When HfN6Ti2V3 (C2/m) (-2% [001] uniaxial strain) is calculated with GFN1-xTB (tight binding) (remark: doubtful: it relaxed to a cell whose proportions differ from the given one's by over 8%), the atomic volume is 8 Å³ per atom.

When cubic perovskite CsCdF3 (Pm-3m) (-1% uniaxial strain along [110]) is calculated with DFT-PBEsol (remark: without LO-TO splitting), the ω_max(Γ) is 389 cm^-1.

When ilmenite-type LiAsO3 (R-3) (+1.6% biaxial strain in the (0001) plane, other dimensions held) is calculated with DFT-PBEsol, the static εr is 11.

We ran rVV10 on WNbS2Te2 (P3m1) (-3% uniaxial strain along [11-20]) and found that its unit-cell edge length a is 3.470 angstrom, its lattice constant c is 13.42 angstrom, its density ρ is 7.209 g/cm³, its average distance from each atom to its closest neighbor is 2.571 angstrom, its shortest W–X distance (X in the first shell) is 2.462 angstrom and its longest W bond length in the first coordination shell is 2.778 angstrom.

We ran SevenNet-0+D3(BJ) (machine-learned potential) on NaCl-type calcium selenide and found that its atomic volume is 25 Å³ per atom.

We ran DFT-PBE on Al6NbTi (Cmmm) (-1% [100] uniaxial strain) and found that its electronic density of states near the Fermi level (within about 0.2 eV) is 0.314 states/eV per atom, its strain energy per atom is 1.392 meV atom⁻¹ and its uniaxial stress σ (positive in tension) is -2.920 GPa.

We ran B3PW91 on ordered InAs0.5P0.5 (P3m1) (biaxially strained by +1% in the (0001) plane) and found that its calculated energy band gap is 1.0 eV.

We ran PET-OMAD-S (machine-learned potential) on ordered Zr0.25Ti0.75Si (Pm) (biaxially strained by +1% in the (100) plane) and found that its strain energy per atom is 2.808 meV atom⁻¹ and its average in-plane stress (tensile positive) is 2.892 GPa.

When ordered Sn0.25Si0.75 (P-4m2) (biaxially strained by +3% in the (001) plane) is calculated with GFN1-xTB (tight binding) (remark: without LO-TO splitting), the ω_max(Γ) is 431 cm^-1.

We ran AM05 on rhombohedral Bi (R-3m) (+3% uniaxial strain along [1-100]) (remark: doubtful: the cells may differ in a second way, such as a distortion that only some of them made, so their differences needn't come from the stated change) and found that its electronic density of states near the Fermi level (within about 0.2 eV) is 0.076 states/eV per atom, its strain energy per atom is 1.288 meV atom⁻¹ and its uniaxial stress σ (positive in tension) is -0.548 GPa.

We ran GW (G0W0@LDA) on ZrO2 (zirconium dioxide) (P42/nmc) (-0.8% [100] uniaxial strain) and found that its calculated minimum direct energy gap is 5.853 eV. In experiments on ZrO2 (tetragonal, P42/nmc), the smallest direct gap is 5.87 eV (film, nanostructure, 5 nm layers in Al2O3 nanolaminate, Al2O3 absorption subtracted, optical transmission and reflection).

We ran PET-OMAD-S (machine-learned potential) on CoMoSi (Amm2) (+1% [001] uniaxial strain) and found that its atomic volume is 12 Å³ per atom.

We ran DFT (LDA) on NbSnTe4 (P3m1) and found that its electronic density of states near the Fermi level (within about 0.2 eV) is 0.882 states/eV per atom.

When CdIn2Sb4Sn (Cm) is calculated with PET-OMAD-S (machine-learned potential), the Voigt–Reuss–Hill shear modulus is 19.98 GPa, the E_Hill is 51.93 GPa, the polycrystalline Poisson's ratio ν (Hill average) is 0.299, the polycrystalline longitudinal elastic wave velocity vl is 3.493 km s⁻¹, the transverse elastic wave velocity in the polycrystal is 1.869 km s⁻¹ and the θD from the mean sound velocity is 191.1 K.

We ran MACE-MPA-0 (machine-learned potential) on a two-dimensional (2D) nanosheet of ordered InTe0.5Se0.25S0.25 (+1.5% uniaxial strain along the shortest lattice vector) and found that its strain energy per atom is 0.976 meV atom⁻¹ and its uniaxial stress (tension positive) is 0.543 N/m.

When YGaAl2N4 (P3m1) is calculated with PET-OMat-S (machine-learned potential) (remark: without LO-TO splitting), the ω_max(Γ) is 757 cm^-1.

We ran DFT-PBE on CNa6S (P-6m2) and found that its formation energy is 0.1 eV per atom.

We ran WC on ordered In0.75Ga0.25P (P-43m) and found that its atomic volume is 24 Å³ per atom.

When rock-salt TiN (Fm-3m) (+1.5% biaxial strain in the (001) plane, other dimensions held) is calculated with r²SCAN+rVV10, the minimum optical phonon frequency ω_min at the Γ point (imaginary modes negative) is 484.5 cm^-1.

When C2HfSi (P63mc) is calculated with DFT-PBEsol, the atomic volume is 13 Å³ per atom.

When ordered Sr0.5Ca0.5F2 (R-3m) is calculated with PET-MAD-S 1.6 (machine-learned potential) (remark: without LO-TO splitting), the ω_max(Γ) is 321 cm^-1.

We ran DFT (LDA) on CuGaSe2 (copper gallium diselenide) (Pmn21) and found that its atomic volume is 21 Å³ per atom. As measured, CuGaSe2 (I-42d) has a volume of 21.76 Å³/atom (293 K, diffraction).

We ran DFT-PBEsol on BN2Sc (P3m1) and found that its formation energy is -0.8 eV per atom.

When AlAs6Ga2In3 (P3m1) is calculated with DFT (r2SCAN), the transverse elastic wave velocity in the polycrystal is 2.585 km s⁻¹ and the θD from the mean sound velocity is 290.5 K.

When InN3Sc2 (C2/m) is calculated with DFT-PBEsol, the calculated energy band gap is 0.9 eV.

When N2SrZr (R-3m) (biaxially strained by -0.8% in the (0001) plane) is calculated with DFT (LDA), the unit-cell edge length a is 3.290 angstrom, the lattice constant c is 17.55 angstrom, the density ρ is 6.263 g/cm³, the average distance from each atom to its closest neighbor is 2.320 angstrom, the shortest N–X distance (X in the first shell) is 2.232 angstrom and the longest N bond length in the first coordination shell is 2.232 angstrom. Measurements on unstrained N2SrZr (R-3m) find a = 3.373, c = 17.676 Å (powder X-ray diffraction).

We ran DFT-PBEsol on O6RuSr2Zr (I4/m) (biaxially strained by +3% in the (001) plane) and found that its electronic density of states near the Fermi level (within about 0.2 eV) is 0.271 states/eV per atom, its degree of spin polarisation around EF is -93.89 %, its largest local spin magnetic moment μ_spin is 1.048 μB, its strain energy per atom is 22.39 meV atom⁻¹ and its average in-plane stress (tensile positive) is 9.077 GPa.

We ran DFT-PBE on BiNa2O4Sb (P1) and found that its formation energy is -1.4 eV per atom.

When I2LiN2Sc (P21/c) is calculated with PET-MAD-S 1.6 (machine-learned potential), the formation energy is -0.9 eV per atom.

When Ni3GeSi (Cmcm) is calculated with DFT-PBEsol, the formation energy is -0.4 eV per atom.

When α-gallium phosphate (biaxially strained by +2.4% in the (0001) plane) is calculated with DFT (LDA), the unit-cell edge length a is 4.947 angstrom, the lattice constant c is 10.84 angstrom, the density ρ is 3.571 g/cm³, the average distance from each atom to its closest neighbor is 1.581 angstrom, the shortest Ga–X distance (X in the first shell) is 1.807 angstrom and the longest Ga bond length in the first coordination shell is 1.817 angstrom. Measurements on unstrained GaPO4 (P3121) find a density of 3570 kg/m³. Measurements on unstrained GaPO4 (α-quartz homeotype, P3121) find a = 4.901, c = 11.048 Å (single crystal, 298 K).

When Ba2O6SnTi (P4/mmm) (biaxially strained by -3% in the (001) plane) is calculated with TPSS (remark: doubtful), the electron band mass is 0.65 mₑ.